Calculated properties

## Ta2NbMoSe8 (Imm2), +3.6% biaxial strain in the (010) plane
PBE+D3(BJ) results
remark: doubtful
density of states within about 0.4 eV of the Fermi energy: 0.591 states/eV per atom

## Hf6V7Ni (P63/mmc)
DFT-PBE results
formation energy from the elements: 0.07 eV per atom

## diamond cubic silicon (Fd-3m)
GFN1-xTB (tight binding) results
atomic volume: 22.0 Å3/atom
experimental value: volume 20.02 Å³/atom (diffraction)

## Mo2Ga (P63/mmc)
PET-MAD-S 1.6 (machine-learned potential) results
wavenumber of the lowest-lying optical phonon at the Brillouin zone centre (negative if imaginary): -94.67 cm^-1

## Ag11CuSn4 (Pmm2), +2.4% biaxial strain in the (001) plane
PET-MAD-S 1.6 (machine-learned potential) results
atomic volume: 18.8 Å3/atom

## lanthanum lutetium oxide (P3m1), +1.5% uniaxial strain along [11-20], other dimensions held
DFT-PBEsol results
wavenumber of the lowest-lying optical phonon at the Brillouin zone centre (negative if imaginary): 97.99 cm^-1

## YIn3Te4 (I422)
SevenNet-0 (machine-learned potential) results
wavenumber of the lowest-lying optical phonon at the Brillouin zone centre (negative if imaginary): -46.87 cm^-1

## ordered Cd0.25Zn0.75O (Cm)
DFT (LDA) results
remark: doubtful: the gap is so narrow that the bands may be inverted
harmonic average of the effective mass of holes over crystal directions: 0.211 m_e

## cristobalite-type germanium dioxide (P41212)
DFT-r2SCAN results
remark: doubtful: it includes the strain energy of another functional's geometry
relative total energy (P6222 phase taken as zero): -69.44 meV/atom

## KNiP3O9 (R3), -1.5% biaxial strain in the (11-20) plane
DFT-PBE results
calculated electronic band gap: 1.81 eV

## InGa5P6 (Cm)
GW (G0W0 from PBE) results
calculated electronic band gap: 1.85 eV

## ZrVSe4 (Pc), -3.6% biaxial strain in the (001) plane
DFT (LDA) results
density of states within about 0.4 eV of the Fermi energy: 0.387 states/eV per atom
spin polarization P close to the Fermi level: 62.04 %
max. atomic spin moment m_s: 1.459 μB

## AgInOS (P3m1), at 2 GPa
DFT-PBEsol results
atomic volume: 18.7 Å3/atom

## Cu3PS2Se2 (C2), +2.25% shear strain between [100] and [010]
HSE06+D4 results
calculated lowest direct band-gap energy E_dir: 1.503 eV

## CdTiCl6, two-dimensional structure, +2.4% biaxial strain in its plane
PET-OMat-S (machine-learned potential) results
wavenumber of the lowest-lying optical phonon at the Brillouin zone centre (negative if imaginary): 36.82 cm^-1

## MoB4 (Immm), +2% biaxial strain in the (001) plane, other dimensions held
DFT-PBEsol results
avg. NN distance r_NN: 1.867 angstrom
minimum first-shell distance around B: 1.781 angstrom
longest B bond length in the first coordination shell: 1.954 angstrom

## Sn3SSe5, two-dimensional structure
HSE03 results
remark: doubtful
conduction band minimum below the vacuum level: 5.11 eV

## Pb2ZnI6 (P3m1)
SevenNet-l3i5+D3(BJ) (machine-learned potential) results
K_0: 16 GPa

## Sc4Fe2InAl (Pmmm), -2.4% biaxial strain in the (010) plane
MACE-MPA-0 (machine-learned potential) results
atomic volume: 17.7 Å3/atom

## CoFe2Ni (Pmm2)
MACE-MPA-0 (machine-learned potential) results
remark: without LO-TO splitting
maximum zone-center phonon frequency (no LO-TO splitting): 234 cm^-1

## Mn8TlO13 (R-3)
PBE+U results
atomic volume: 11.7 Å3/atom

## GaAlPSb (Pmm2)
DFT-r2SCAN results
CBM effective mass: 0.16 m_e

## ScPb2TaO6 (Amm2)
DFT-PBE results
remark: doubtful
CBM effective mass: 0.36 m_e

## Pb3SnTi2O9 (Pmm2)
DFT-PBEsol results
remark: doubtful
harmonic average of the effective mass of holes over crystal directions: 0.538 m_e